Calculated properties

With WC, we obtain for SrY2S3 (P-3m1) (P3m1 order with 33% unlike pairs) (remark: doubtful: it includes the strain energy of another functional's geometry) a ΔE_f of -2.28 eV/atom.
With HSE06 hybrid DFT, we obtain for ordered Sn0.5Ge0.5S (R-3m) a theoretical electronic band gap of 0.00 eV.
Calculations on NbSi2 (Cmcm) with HSE12s+SOC yield an average volume per atom of 14.8 A^3/atom. As measured, NbSi2 (P6222) has a volume of 14.60 Å³/atom (diffraction).
Calculations on Ta3Ag2 (I4/mmm) with DFT (PBEsol) yield a compression modulus of 181 GPa.
With r2SCAN meta-GGA, we obtain for Ge2Pb9C5 (R3m) a DOS within ~0.4 eV of E_F of 0.401 states/eV per atom.
With PET-MAD-S 1.6 (machine-learned potential), we obtain for Mg4SSe2Te (I-42m) a compression modulus of 47 GPa.
Calculations on PtAg3 (Pm-3m) (+1.2% shear, axes [001] and [110]) with r2SCAN meta-GGA yield an average nearest-neighbor distance ⟨d_NN⟩ of 2.855 Å, a shortest Pt–neighbor distance in the first coordination shell of 2.855 Å and a maximum first-shell Pt–neighbour separation r_max of 2.880 Å.
Calculations on Al5WCo4 (P4/mmm) with PET-OMat-S (machine-learned potential) yield a C44 of 134.0 GPa, an isotropic Poisson ratio (VRH) of 0.280, a polycrystalline longitudinal sound velocity of 6.421 km s⁻¹, a transverse sound velocity v_t of the polycrystalline aggregate of 3.547 km s⁻¹ and a Debye characteristic temperature from elastic data of 509.1 K.
Calculations on WCo (Pmma) with vdW-DF3-opt1 yield an average volume per atom of 12.8 A^3/atom.
Calculations on β-O (R-3m) with DFT-LDA yield a maximum local spin moment of 0.568 Bohr magnetons.
With HSE06 hybrid DFT, we obtain for ordered Ga0.5In0.5P0.5As0.5 (Pmm2) a ΔE_f of -0.39 eV/atom.
With PBEsol+D3, we obtain for CaC2-II (C2/c) (remark: doubtful: it includes the strain energy of another functional's geometry) a total-energy difference E − E_I4/mmm of -3.98 meV atom⁻¹.